First-principles data

When PdCrOSe in Pm is calculated with SevenNet-0 (machine-learned potential) (remark: doubtful: it relaxed to a cell whose proportions differ from the given one's by over 8%), the V/N is 16 Å3/atom.
We ran DFT (PBEsol) on WSiC2 in R3m and found that its V/N is 12 Å3/atom.
We ran DFT (PBEsol) on AlGaO3 in R-3 and found that its V/N is 9 Å3/atom.
We ran r2SCAN+rVV10 on Ga3PAs2 in I-4m2 and found that its V/N is 22 Å3/atom.
We ran DFT (PBE) on SnCu2Te3 in Cc and found that its V/N is 30 Å3/atom.
We ran rSCAN on AlGa2InP4 in Pm and found that its V/N is 22 Å3/atom.
When RbC8 in P6/mmm (+1.5% biaxial strain in the (0001) plane) is calculated with DFT (PBE), the V/N is 14 Å3/atom.
When Sn4S7Se in Pm (+1.5% uniaxial strain along [100]) is calculated with PBE+D3(BJ), the V/N is 23 Å3/atom.
When B20 AlPt in P2_13 is calculated with LAK, the V/N is 15 Å3/atom.
When ordered Cd0.5Zn0.5Se in P3m1 is calculated with PET-OMat-S (machine-learned potential), the V/N is 27 Å3/atom.
We ran LAK on Ba2ZrSnO6 in P4/mmm (+3.6% biaxial strain in the (110) plane) and found that its V/N is 16 Å3/atom.
When ZnGa6SiN8 in Pm (at 9 GPa) is calculated with DFT (PBEsol), the V/N is 11 Å3/atom.
When In3Sc4N7 in R-3m (R-3m order with 14% unlike pairs) is calculated with DFT (PBE), the V/N is 12 Å3/atom.
When Cu2AgGe in Pm (-4.5% uniaxial strain along [010]) is calculated with PET-OMAD-S (machine-learned potential), the V/N is 14 Å3/atom.
We ran DFT (PBEsol) on Pd2PtCoSi4 in Pm and found that its V/N is 14 Å3/atom.
We ran MACE-MPA-0 (machine-learned potential) on Zn4CuO5 in R3m and found that its V/N is 12 Å3/atom.
When ordered Zr0.25Ti0.75O2 in Cmmm is calculated with DFT (PBE), the V/N is 11 Å3/atom.
We ran PET-OMat-S (machine-learned potential) on In2Fe3 in R-3m and found that its V/N is 16 Å3/atom.
When Ag3CsO2 in P-3m1 (-0.8% biaxial strain in the (0001) plane) is calculated with DFT (PBEsol), the V/N is 25 Å3/atom.
We ran DFT (PBE) on Al3NiCu in P3m1 and found that its V/N is 14 Å3/atom.
When TiC2 in P6/mmm is calculated with PET-OMat-S (machine-learned potential) (remark: doubtful: it relaxed to a cell whose proportions differ from the given one's by over 8%), the V/N is 8 Å3/atom.
When VNbTiHfN4 in P2/m is calculated with DFT (PBE), the V/N is 10 Å3/atom.
We ran DFT (PBE) on ZnRu2Sr6O12 in C2/m (+1.5% biaxial strain in the (001) plane) and found that its V/N is 14 Å3/atom.
We ran MACE-MPA-0+D3(BJ) (machine-learned potential) on NaTaSO2 in P4/mmm and found that its V/N is 15 Å3/atom.
When In in I4/mmm is calculated with PBE+D3(BJ), the V/N is 26 Å3/atom. As measured, it has a volume of 26.02 Å³/atom (diffraction).
We ran DFT (PBEsol) on TaNbC in P3m1 and found that its V/N is 14 Å3/atom.
When WMo in Cmmm is calculated with rev-vdW-DF2, the V/N is 16 Å3/atom.
We ran SevenNet-l3i5 (machine-learned potential) on In3Ga2As2Sb3 in Cm and found that its V/N is 31 Å3/atom.
We ran PET-OMat-S (machine-learned potential) on Mo3WTa2C6 in Cm (+3% uniaxial strain along [001]) and found that its V/N is 11 Å3/atom.
When Al3AsSb2 in P3m1 (+3% biaxial strain in the (11-20) plane) is calculated with DFT (PBE), the V/N is 29 Å3/atom.
We ran PET-MAD-S 1.6 (machine-learned potential) on ReO3-type ScF3 and found that its V/N is 16 Å3/atom. When it is measured, the volume is 16.15 Å³/atom (300 K, diffraction).
When Zn6S3SeTe2 in P3m1 (+0.8% biaxial strain in the (0001) plane) is calculated with Stillinger-Weber (force field), the V/N is 24 Å3/atom.